Simulation summary

When montebrasite (LiAl(PO4)(OH)) is calculated with r²SCAN0, the theoretical smallest direct gap is 9.32 eV. We ran HSE06+D3 on bismuth tantalate (BiTaO4) [Pnna, #52] and found that its theoretical smallest direct gap is 4.59 eV. Experimentally, BiTaO4 (P-1) has a band gap of 3.06 eV (powder, UV-vis diffuse reflectance). When Sr2Si5N8 [Pmn2_1, #31] (at the r2SCAN geometry) is calculated with HLE17, the theoretical smallest direct gap is 4.17 eV. In the lab, it shows an optical gap of 4.68 eV (at an unstated temperature, by diffuse reflection, on a powder). We ran DD-r²SCANH with spin-orbit coupling on BaPd(IO3)4 [P1, #1] (at the r2SCAN geometry) and found that its theoretical smallest direct gap is 4.95 eV. In experiments on it, the band gap is 1.97 eV (UV-vis diffuse reflectance).